Band gap: theory against experiment

### FeAsSe (P21/c)
| source | value | notes |
|---|---|---|
| LDA | 0.41 eV | calculated |
| mBJ | 0.71 eV | calculated |
| HSE06 | 1.16 eV | calculated |
| PBEsol+U | 0.66 eV | calculated |
| AM05 | 0.56 eV | calculated |
| GW (G0W0 from r2SCAN) | 0.71 eV | calculated |
| PBEsol | 0.54 eV | calculated |
| r²SCAN | 0.56 eV | calculated |
| expt. | 0.6 eV | Arrhenius slope of resistivity |

### thiogallate-type CdAl2Se4
| source | value | notes |
|---|---|---|
| Hartree-Fock | 8.95 eV | calculated |
| GW (G0W0 from r2SCAN) | 3.71 eV | calculated |
| G0W0 with spin-orbit coupling | 3.58 eV | calculated |
| LDA | 2.03 eV | calculated |
| r2SCAN+D3(BJ) | 2.65 eV | calculated |
| r²SCAN | 2.65 eV | calculated |
| PBE | 2.00 eV | calculated |
| HSE06 | 3.09 eV | calculated |
| expt. | 3.08 eV | 13 K, optical energy gap |
| expt. | 2.95 eV | single crystal, 295 K, transmittance and reflectance |
| expt. | 3.07 eV | single crystal, 85 K, transmittance and reflectance |

### V3Al (Pm-3n)
| source | value | notes |
|---|---|---|
| rVV10 | 0.00 eV | calculated |
| LDA | 0.00 eV | calculated |
| PBEsol | 0.00 eV | calculated |
| HSE06 | 0.00 eV | calculated |
| r2SCAN-L | 0.00 eV | calculated |
| LDA (VWN) | 0.00 eV | calculated |
| r²SCAN | 0.00 eV | calculated |
| PBE | 0.00 eV | calculated |
| expt. | 0 eV | A15, a metal, no gap |

### fluorite-type TbO2
| source | value | notes |
|---|---|---|
| LAK | 0.74 eV | calculated |
| PBE | 0.20 eV | calculated |
| expt. | 2.0 eV | fluorite, powder, diffuse reflectance |

### SiP2 (Pbam)
| source | value | notes |
|---|---|---|
| vdW-DF2 | 0.91 eV | calculated |
| r2SCAN+D3(BJ) | 0.84 eV | calculated |
| PBE+D3(BJ) | 0.61 eV | calculated |
| HSE06 | 1.28 eV | calculated |
| rev-vdW-DF2 | 0.64 eV | calculated |
| expt. | 1.89 eV | optical gap, 300 K, optical absorption |

### LiIrGa2 (Fm-3m)
| source | value | notes |
|---|---|---|
| PBE | 0.00 eV | calculated |
| PW91 | 0.00 eV | calculated |
| HSE06 | 0.00 eV | calculated |
| optB86b-vdW | 0.00 eV | calculated |
| PBEsol | 0.00 eV | calculated |
| r²SCAN | 0.00 eV | calculated |
| revTPSS | 0.00 eV | calculated |
| LDA | 0.00 eV | calculated |
| expt. | 0 eV | a metal, no gap |

### Na3InP2 (P21/c)
| source | value | notes |
|---|---|---|
| r²SCAN | 1.19 eV | calculated |
| expt. | 1.37 eV | powder, UV-Vis reflectance |

### ZrS3 (P21/m)
| source | value | notes |
|---|---|---|
| PBE | 1.03 eV | calculated |
| GW (G0W0 from r2SCAN) | 2.26 eV | calculated |
| GW (G0W0 from PBE) | 1.92 eV | calculated |
| PBEsol | 0.92 eV | calculated |
| r²SCAN | 1.44 eV | calculated |
| PBE0 | 2.68 eV | calculated |
| PBE+D3 | 1.03 eV | calculated |
| HSE06 | 1.98 eV | calculated |
| expt. | 1.91 eV | - |

### Li2B4O7 (I41cd)
| source | value | notes |
|---|---|---|
| HSE06 | 7.76 eV | calculated |
| HSEsol | 7.61 eV | calculated |
| PBE | 5.64 eV | calculated |
| LDA | 6.02 eV | calculated |
| PBEsol | 5.78 eV | calculated |
| r2SCANh | 7.51 eV | calculated |
| PBE+D3 | 6.03 eV | calculated |
| r²SCAN | 6.58 eV | calculated |
| expt. | 7.3 eV | optical gap, absorption edge |

### beta-BiNbO4
| source | value | notes |
|---|---|---|
| PBE | 2.53 eV | calculated |
| LDA | 2.59 eV | calculated |
| G0W0 with spin-orbit coupling | 4.01 eV | calculated |
| HSE06 | 3.85 eV | calculated |
| GW (G0W0 from r2SCAN) | 4.15 eV | calculated |
| r2SCAN0 | 4.79 eV | calculated |
| PBEsol | 2.52 eV | calculated |
| r²SCAN | 3.05 eV | calculated |
| expt. | 3.36 eV | powder, diffuse reflectance |

### Eu2CuO4 (I4/mmm)
| source | value | notes |
|---|---|---|
| HSE06 | 2.50 eV | calculated |
| PW91 | 0.00 eV | calculated |
| r2SCAN+U | 0.50 eV | calculated |
| r²SCAN | 0.22 eV | calculated |
| PBEsol | 0.00 eV | calculated |
| PBE | 0.00 eV | calculated |
| expt. | 1.7 eV | - |

### Bi12ZnO20 (I23)
| source | value | notes |
|---|---|---|
| r²SCAN | 0.00 eV | calculated |
| HSE06 | 0.00 eV | calculated |
| r2SCAN+rVV10 | 0.00 eV | calculated |
| expt. | 2.69 eV | - |